With GW (G0W0@PBE), we obtain for wurtzite AlAs in P63mc a calculated band gap E_g of 2.37 eV. When AlAs (cubic, F-43m) is measured, the band gap is 2.16 eV (indirect). Calculations on Li4ZrTiSi2O10 in P4mm ((001) biaxial strain, ε = +2.4%) with HSE yield a calculated band gap E_g of 4.94 eV. Calculations on zinc-blende AlP in F-43m (on the lattice of GaP) with GW (G0W0@PBEsol) yield a calculated band gap E_g of 2.29 eV. Experiment gives unstrained AlP (F-43m) a band gap of 2.43 eV. With vdW-DF-cx, we obtain for HfSiSe in P4/nmm a calculated band gap E_g of 0.00 eV. Calculations on LiInO2 in R-3m ([0001] axis strained uniaxially by +1.5%) with GGA-PBE yield a calculated band gap E_g of 2.44 eV. Experiment gives LiInO2 (I41/amd) an optical gap of 4.0 eV (from a Tauc plot, at an unstated temperature, by diffuse reflectance, on a powder). Calculations on ordered Sc0.75In0.25N in P4/mmm with GW (G0W0@PBE) yield a calculated band gap E_g of 1.27 eV. Calculations on Mo4S7Se in Pm (+2.25% uniaxial strain along [010], other dimensions held) with GLLB-SC yield a calculated band gap E_g of 1.06 eV. Calculations on Li2MgC2O6 in R-3 with GGA-PBEsol yield a calculated band gap E_g of 4.46 eV. With GGA-PBE, we obtain for SrPbZr2O6 in Pmm2 ([010] axis strained uniaxially by -2.4%) a calculated band gap E_g of 3.49 eV. With HSE06@PBE, we obtain for InAl2GaS6 in Cm a calculated band gap E_g of 1.79 eV. With SCAN, we obtain for Ca3In in Fm-3m ((001) biaxial strain, ε = +2%) a calculated band gap E_g of 0.00 eV. With GGA-PBE, we obtain for Na3Hg2 in P4/mbm a calculated band gap E_g of 0.00 eV.